compound, space group, experiment, method, result
Li2TiGeO5, P4/nmm, -, r²SCAN0, ΔH_f -2.58 eV per atom
CoNb2O6, Pbcn, -, B3LYP, magnetic moment per atom 0.33 μB/atom
B27 TiSi, -, -, PBE0, average volume per atom 14.5 A^3/atom
Cs2AgBiCl6 double perovskite, Fm-3m, "C44 8.55 GPa (single crystal, 293 K, Brillouin light scattering)", HSE06, elastic constant C33 36.5 GPa; elastic constant C44 7.8 GPa; elastic constant C66 7.8 GPa